Formula; Symmetry; System; Theory; Remark; Result; experimental value
MgZn3O4; P3m1; Se substituting for O (site 4 of 4), 1 in 16; HSE06@PBE; -; "calculated widest gap near the Fermi level 1.707 eV; calculated gap between filled and empty levels 1.707 eV"; Mg0.25Zn0.75O (alloy, wurtzite, P63mc): band gap = 3.8 eV (film, 300 K, optical absorption)
ordered Si0.5Sn0.5; Pmm2; As atom occupying a Sn lattice site (As_Sn) (site 3 of 4), 25% As; DFT (PBE); -; "lattice constant a 4.196 Å; lattice constant b 4.408 Å; lattice constant c 11.55 Å; mean distance from the doped site to its 4 nearest neighbours 2.583 Å; change in volume per atom -4.149 %"; -
LaYAl2O6; R32; neutral Al-on-La antisite, 40-atom cell, from the pure elements; DFT (PBE); doubtful: it includes the strain energy of another functional's geometry; formation energy 4.2 eV; -
NaSbO2; C2/c; (001) surface, 8.7 Å film; r2SCAN meta-GGA; -; calculated band gap 2.2 eV; -
ordered W0.5Mo0.5SSe; Cm; nanosheet, 1 layer; HSE06@PBE; -; calculated band gap 2.1 eV; W0.5Mo0.5SSe (alloy, P63/mmc): optical gap = 1.74 eV (nanostructure, UV-Vis absorbance)
AlYO3; R-3c; Ba atom occupying an Y lattice site (Ba_Y), 25% Ba; HSE06 hybrid DFT; -; "calculated widest gap near the Fermi level 5.804 eV; calculated gap between filled and empty levels 0.000 eV; net spin moment of the cell 0.999 μB; largest spin moment on one atom 0.265 μB"; -
(101) Zr2Si surface; I4/mcm; 6.2 Å film; DFT-LDA; -; density of states within about 0.2 eV of the Fermi level 1.034 states/eV per atom; -
(11-20) Bi2ZrSr surface; R-3m; 6.5 Å film; DFT (PBEsol); -; calculated band gap 0.0 eV; -